First-principles data

AsBa2I (R-3m, no. 166) was studied in PET-OMAD-S (machine-learned potential), where its elastic stiffness c44 equals 15.00 GPa, its ν (Hill average) equals 0.275, its polycrystalline P-wave velocity equals 2.878 km/s, its isotropic aggregate VS equals 1.604 km/s and its θD from elastic constants equals 154.9 K.
PbSnSe2 (lead tin selenide) (P4/mmm, no. 123) ((001) biaxial strain, ε = +0.8%) was studied in LDA, where its energy difference ΔE with respect to the unstrained lattice equals 1.534 meV per atom and its mean in-plane stress σ∥ (positive = tensile) equals 1.252 GPa.
zinc blende ZnSe (F-43m, no. 216) (shear strain of +5.4% between the [110] and [001] directions) was studied in vdW-DF3-opt1, where its calculated smallest direct gap equals 0.961 eV. Experimentally, unstrained ZnSe (F-43m) has a band gap of 2.82 eV.
intermetallic Mg3Sc3Au2 (P-62m, no. 189) was studied in PBEsol (remark: without LO-TO splitting), where its highest Γ-point phonon frequency equals 273 cm^-1.
CaMgCu (I4mm) was studied in LDA (remark: doubtful), where its DOS within ~0.2 eV of EF equals 0.528 states/eV per atom.
Within r²SCAN+rVV10, Be3Cd2S2Te3 (R3m, no. 160) is found to have a directional harmonic mean hole mass ⟨1/mh*⟩⁻¹ of 0.394 m₀.
FSSr (C2/m, no. 12) was studied in SOGGA, where its average electron effective mass equals 1.92 m₀.
Within PBEsol, intermetallic IrPdCuAl (F-43m, no. 216) (remark: without LO-TO splitting) is found to have a highest Γ-point phonon frequency of 299 cm^-1.
ordered Cs0.5Rb1.5Se (P-4m2, no. 115) (lattice fixed to that of CsRb3S2) was studied in HSE06, where its calculated bandgap equals 2.7 eV.
intermetallic Fe2Pd3Cu (P4/mmm, no. 123) was studied in r²SCAN+SOC, where its total magnetic moment per atom equals 1.2 μB/atom.
Within HSE06, W3Al2 (P4/mbm) is found to have a calculated bandgap of 0.0 eV.
ZrHfNbN3 (zirconium hafnium niobium nitride) (P3m1, no. 156) ((0001) biaxial strain, ε = -1.5%) was studied in PET-OMat-S (machine-learned potential), where its cell volume per atom equals 11 Å³/atom.